According to PBEsol, sillimanite (Al2SiO5) (under uniaxial strain of +2% in the [001] direction) has a volume per atom of 11 A^3/atom. As measured, unstrained Al2SiO5 (Pnma) has a volume of 10.38 Å³/atom (298 K, diffraction).
According to PBE, Cu2AlGaO4 in P-3m1 has a D_calc of 5.530 g/cm3, a mean nearest-neighbour (NN) spacing of 1.898 angstrom, an a-axis length of 2.948 angstrom, a c-axis length of 11.48 angstrom and an Al-site bond length averaged over the 6 nearest neighbours of 1.950 angstrom.
According to PBEsol, indium oxide in R3m has a computed band-gap energy of 0.5 eV. When In2O3 (Ia-3) is measured, the band gap is 2.6 eV.
At the GFN1-xTB (tight binding) level, In2GaAlN4 in Pm shows a volume per atom of 15 A^3/atom.